First-principles data

Al₇Pd₂Zr₃ in R-3m | r²SCAN | electron occupation of the 4d subshell per zirconium atom: 3.1 | DOS-weighted average of E − EF over occupied Zr 4d states: -1.70 eV | electron occupation of the 4d subshell per palladium atom: 9.3 | DOS-weighted average of E − EF over occupied Pd 4d states: -4.06 eV | electron occupation of the 3p subshell per aluminum atom: 2.3 | DOS-weighted average of E − EF over occupied Al 3p states: -3.55 eV
MgRb₂H₃F in Immm | r²SCAN | c-axis electron effective mass: 0.50 m0 | a-axis electron effective mass: 0.60 m0 | me* along b: 0.62 m0
YF₃ in P-3c1 | r²SCAN shifted to the HSE06 gap | n∞: 1.59 | optical permittivity ε_opt: 2.52 | refractive index at 589 nm: 1.60 | double refraction at long wavelengths: 0.008 | Δn at 589 nm: 0.009 | reciprocal dispersive power: 99; vs measured: YF3 (Pnma): refractive index 1.46 (at 2500 nm), electronic permittivity 2.453 (along c, 295 K, polarized infrared reflectance)
Zr2Nb4C3As3 in C2/c | r²SCAN | Zr 4d partial density of states at the Fermi level per eV per Zr atom: 0.27 | Nb 4d partial density of states at the Fermi level per eV per Nb atom: 0.47 | C 2p partial density of states at the Fermi level per eV per C atom: 0.063 | As 4s partial density of states at the Fermi level per eV per As atom: 0.011 | As 4p partial density of states at the Fermi level per eV per As atom: 0.089
Mn₅TiP₆O₂₄ in P1 | r²SCAN+U | electron occupation of the 2p subshell per oxygen atom: 5.1 | barycentre of the filled part of the O 2p band referenced to the valence band edge Ev: -3.80 eV
ZnBiF₅ in P2₁/c | HSE06 | theoretical band gap Eg: 5.94 eV
PtAg in Pmmn | r²SCAN | imaginary part of the interband dielectric function at 0.5 eV: 25 | imaginary part of the interband dielectric function at 0.75 eV: 28 | imaginary part of the interband dielectric function at 1 eV: 27 | imaginary part of the interband dielectric function at 1.25 eV: 21 | imaginary part of the interband dielectric function at 1.5 eV: 18 | imaginary part of the interband dielectric function at 2 eV: 13
C28H30N4O14S2 in P-1 | r²SCAN+rVV10 | density-of-states mass of conduction electrons: 11 m0 | 300 K effective density of conduction-band states NC: 9.5e+20 per cm³ | splitting between the lowest and second-lowest conduction bands: 0.01 eV | mh: 34 m0 | mh* (DOS): 10 m0 | valence band effective density of states Nv at 300 K: 8.1e+20 per cm³
hexagonal WSi₂ in P6₂22 | r²SCAN | principal EFG component Vzz at the W site: -10.3 ×10²¹ V/m² | quadrupole asymmetry parameter for tungsten: 0.22 | principal EFG component Vzz at the Si site: -1.39 ×10²¹ V/m² | quadrupole asymmetry parameter for silicon: 0.89
Cr₂BaAsO₁₀ in P-1 | r²SCAN | B/G ratio: 1.99 | longitudinal speed of sound: 3.96 km s⁻¹ | transverse elastic wave velocity vt: 2.17 km s⁻¹ | vm: 2.42 km s⁻¹ | Debye temperature θD: 293 K | minimum lattice thermal conductivity: 0.77 W/(m K)
Ga₃InZn₄Ba₂ in P-4m2 | r²SCAN | K0: 51 GPa
Mn₅Ba₆O₁₆ in Cmce | r²SCAN+U | electron occupation of the 5p subshell per barium atom: 5.9 | barycentre of the filled part of the Ba 5p band referenced to the valence band edge Ev: -10.67 eV | electron occupation of the 3d subshell per manganese atom: 4.8 | barycentre of the filled part of the Mn 3d band referenced to the valence band edge Ev: -3.66 eV | electron occupation of the 2p subshell per oxygen atom: 5.1 | barycentre of the filled part of the O 2p band referenced to the valence band edge Ev: -2.19 eV
CdPdTeO6 in P-31c | r²SCAN shifted to the HSE06 gap | n∞: 2.27 | optical permittivity ε_opt: 5.15 | refractive index at 589 nm: 2.39 | double refraction at long wavelengths: 0.239 | Δn at 589 nm: 0.291 | reciprocal dispersive power: 13
Ra2LaAmO6 in I4/m | r²SCAN | mh (∥ ab): 9.4 m0 | m*h,∥c: 12 m0
C₁₆H₁₂BrNO₃ in P-1 | r²SCAN+rVV10 | electron effective mass at 9° from [110]: 5.7 m0 | electron effective mass at 14° from [1−10]: 12 m0
Sn₃Ca₂SrTe₆ in C2/m | r²SCAN+rVV10 | first-neighbor distance r(Sn–Te): 3.12 angstrom | first-neighbor distance r(Ca–Te): 3.18 angstrom | first-neighbor distance r(Sr–Te): 3.27 angstrom
In₂NiBa₆ in P2₁/c | r²SCAN | formation energy from the elements: -0.23 eV/atom
LiBaPu2Br8 in P2/m | r²SCAN+rVV10 | D(EF) with spin-orbit interaction: 0.50 per eV per atom
HfRh₂Si in Cmcm | r²SCAN | optical reflectivity R at 450 nm: 49 % | optical reflectivity R at 550 nm: 51 % | optical reflectivity R at 633 nm: 54 % | optical reflectivity R at 650 nm: 53 %
FeSnSbO6 in P-31c | r²SCAN+U | maximum local spin magnetic moment μ_spin within a sphere: 4.10 μ_B | mean spin splitting ⟨ΔEs⟩ of the filled bands (topmost 1 eV): 0.019 eV | avg. spin splitting (CBM to CBM + 1 eV): 0.005 eV | energy of the lowest competing magnetic order relative to the lowest altermagnetic order: 6.4 meV per magnetic atom
SnMgSr₂ in Fm-3m | r²SCAN | plasma frequency: 2.19 eV | Fermi velocity vF (rms): 4.55 ×10⁵ m/s | product of resistivity and mean free path: 55.1 ×10⁻¹⁶ Ω m²
As₂P in Cm | r²SCAN+rVV10 | formation energy from the elements: 0.04 eV/atom
Ag2ZnGa8 in C2/m | r²SCAN | electron occupation of the 4p subshell per gallium atom: 2.1 | DOS-weighted average of E − EF over occupied Ga 4p states: -3.80 eV
BiKRbO₃ in C2/c | r²SCAN | first-neighbor distance r(Bi–O): 2.07 angstrom | first-neighbor distance r(K–O): 2.55 angstrom | first-neighbor distance r(Rb–O): 3.13 angstrom